Crystal & Space group & Case & Method & Result & lab value \\
\hline
YNbO4 & P21 & - & DFT (PBE) & computed smallest direct gap 2.947 eV & YNbO4 (monoclinic fergusonite, C2/c): band gap 4.55 eV (powder, UV-vis diffuse reflectance) \\
RbAgHfTe$_{3}$ (rubidium silver hafnium telluride) & P2$_{1}$/m, monoclinic & (010) face, 4.2 Å film & HSEsol & electron affinity 3.5 eV & - \\
stishovite (silica) & P4$_{2}$/mnm, tetragonal & N at the O position, 6.25% N & DFT (PBE) & lattice constant a 4.259 Å; lattice constant c 2.715 Å; mean distance from the doped site to its 3 nearest neighbours 1.823 Å; change in volume per atom 0.794 % & - \\
Ag$_{3}$In$_{2}$BiO$_{6}$ (silver indium bismuth oxide) & C2/m, monoclinic & (010) face, 10.2 Å film & PET-OMAD-S (machine-learned potential) & surface energy 0.8 J/m² & - \\
Al$_{6}$AsPN$_{4}$ & Cm, monoclinic & - & MACE-MPA-0 (machine-learned potential) & formation energy -1.0 eV per atom & - \\
PtPdSi$_{2}$ (platinum palladium silicide) & Pmc2$_{1}$, orthorhombic & - & SevenNet-0 (machine-learned potential) & volume 15 Å³ per atom & - \\
vacancy-ordered double perovskite cesium hafnium chloride(111) surface & - & 17.8 Å film & DFT (PBEsol) & electron affinity 2.7 eV & - \\
L12 TiPt3 & Pm-3m & (111) surface, 6.8 Å film & optB88-vdW & density of states within about 0.2 eV of the Fermi level 0.707 states/eV per atom & - \\
D019 Ti$_{3}$In & - & - & DFT (PBEsol) & lattice constant a 5.829 Å; lattice constant c 4.729 Å; density 6.168 g/cm³; mean distance to the nearest neighbour 2.891 Å; shortest distance between two atoms 2.884 Å & a = 5.89 Å (D0_19 (Ni3Sn type), 298 K, X-ray diffraction) \\
Hf-Zr-Mo compound HfZrMo$_{4}$ & F$\bar{4}$3m, cubic & W at the Mo position, 25% W & DFT (PBEsol) & density of states within about 0.4 eV of the Fermi level 0.561 states/eV per atom & - \\
Pt$_{3}$TeSe$_{5}$ & P3m1, trigonal & Bi at the Se position (site 3 of 5), 1 in 20 & rev-vdW-DF2 & density of states within about 0.4 eV of the Fermi level 0.338 states/eV per atom & - \\
Sn$_{5}$SiGe$_{6}$ & P31m, trigonal & - & DFT (r2SCAN) & volume 27 Å³ per atom & - \\
Ga3AlP3As & R3m & (11-20) surface, 3.9 Å film & DFT (PBE) & electron affinity 3.6 eV & - \\
CuPt-ordered Ga$_{2}$AsSb(11$\bar{2}$0) surface & R3m, rhombohedral & 10.6 Å film & WC & computed smallest direct gap 0.455 eV & bulk GaAs0.5Sb0.5 (alloy, F-43m): band gap 0.81 eV \\
titanium monoselenide & P6$_{3}$/mmc, hexagonal & neutral Se vacancy, 36-atom cell & DFT (PBEsol) & mean outward shift of the defect site's first shell of neighbours 0.044 Å; largest shift of a host atom 0.049 Å & - \\
corundum-type Ti2O3 & R-3c & (0001) surface, 7.0 Å film & DFT (PBE) & mean distance to the nearest neighbour 1.927 Å; distance between the film's outermost nuclei 5.633 Å; shortest distance between two atoms 1.831 Å & - \\